First-principles data

* Nb2NiAl3 (P63/mmc): PBEsol mean atomic volume 15 Å³ per atom
* barium digermanate (BaGe2O5) (No. 12): r2SCAN heat of formation -2.2 eV per atom
* Pb2SeTe (Pmn21): r2SCAN calculated min. direct gap 0.769 eV [observed: PbSe0.5Te0.5 (alloy, Fm-3m): band gap = 0.3 eV (300 K, optical gap)]
* PbGe3O8 (No. 12), under uniaxial strain of +0.8% in the [010] direction: r2SCAN orientationally averaged effective hole mass (harmonic average) 1.446 mₑ, ΔE vs. the undeformed cell 0.680 meV/atom, uniaxial stress (tension positive) 2.793 GPa
* Ga2AgAu (No. 63): HSE06 heat of formation -0.1 eV per atom
* NiPd2Co5 (No. 160): PBEsol+DMFT largest lasting magnetic moment of any d shell in the paramagnetic regime 1.188 μ_B, largest unscreened (instantaneous) d-shell local moment 1.758 μ_B, quasiparticle mass enhancement factor m*/mb 2.688
* bilayer strontium ruthenate (Sr3Ru2O7) (No. 139), (110) biaxial strain, ε = -1%: HISS calculated energy gap 0.0 eV
* CdSnMg2Te4 (I-4): PET-MAD-S 1.6 (machine-learned potential) mean atomic volume 37 Å³ per atom
* AlIn4NSb4 (No. 160): r2SCAN mean atomic volume 30 Å³ per atom
* MoVB2 (No. 38): PET-OMat-S (machine-learned potential) (remark: without LO-TO splitting) highest phonon wavenumber at q = 0 (without LO–TO splitting) 708 cm-1
* RhPtCa2Si2 (No. 11), (001) biaxial strain, ε = -0.75%: PET-OMat-S (machine-learned potential) ΔE vs. the undeformed cell 0.817 meV/atom, average in-plane stress (tensile positive) -0.896 GPa
* bismuth dioxide (BiO2) (No. 15): HSE06 mean atomic volume 14 Å³ per atom [observed: volume = 13.98 Å³/atom (diffraction)]